DFT results

## HoIr2 (Fd-3m, cubic)
vdW-DF2 results
lattice constant a: 7.753 Å
experimental value: a = 7.503 Å (diffraction)

## α-trizinc diphosphide (P42/nmc, tetragonal)
BEEF-vdW results
lattice constant a: 8.168 Å
lattice constant c: 11.525 Å
experimental value: a = 8.113, c = 11.47 Å (tetragonal, Zn3P2 type (D5_9), single crystal, single-crystal X-ray diffraction)

## cubic barium metatitanate (Pm-3m, cubic)
revPBE+D3 results
lattice constant a: 3.994 Å
experimental value: a = 4.01 Å (cubic perovskite, just above 120 C)

## body-centered cubic elemental rubidium
r2SCAN+D3 results
lattice constant a: 5.689 Å
experimental value: a = 5.62 Å (bcc, equilibrium value at absolute zero)

## EuMg2Sb2 (P-3m1, trigonal)
BLYP results
lattice constant a: 4.782 Å
lattice constant c: 7.880 Å
experimental value: a = 4.686, c = 7.723 Å (trigonal CaAl2Si2-type, 300 K, powder XRD)

## Tl2Hg3Se4 (C2/c, monoclinic)
OFR2 results
lattice constant a: 12.021 Å
lattice constant b: 6.943 Å
lattice constant c: 13.312 Å
cell angle β: 116.21 degrees

## Ni2Mo3O8 (P63mc)
LAK results
lattice constant a: 5.790 Å
lattice constant c: 10.008 Å
experimental value: a = 5.747, c = 9.863 Å (15 K, neutron powder diffraction)

## Na2MnGe2Se6 (I4/mcm, tetragonal)
r2SCAN+D4 results
lattice constant a: 7.778 Å
lattice constant c: 19.003 Å
experimental value: a = 7.772, c = 19.077 Å (153 K, diffraction)

## LaOBr (P4/nmm)
vdW-DF3-opt2 results
lattice constant a: 4.137 Å
lattice constant c: 7.359 Å
experimental value: a = 4.162, c = 7.381 Å (tetragonal layered, powder XRD)

## LaTi2Al20 (Fd-3m, cubic)
r²SCAN results
lattice constant a: 14.640 Å
experimental value: a = 14.771 Å (298 K, diffraction)

## aluminium trichloride (C2/m, monoclinic)
revPBE results
remark: it relaxed far from the starting structure
lattice constant a: 6.109 Å
lattice constant b: 10.581 Å
lattice constant c: 8.192 Å
cell angle β: 103.51 degrees
experimental value: a = 5.914, b = 10.234, c = 6.148 Å (diffraction structure refinement, on the paper's own axes)

## L12 PtCu3
optB86b-vdW results
lattice constant a: 3.701 Å
experimental value: a = 3.682 Å (ordered Cu3Au type)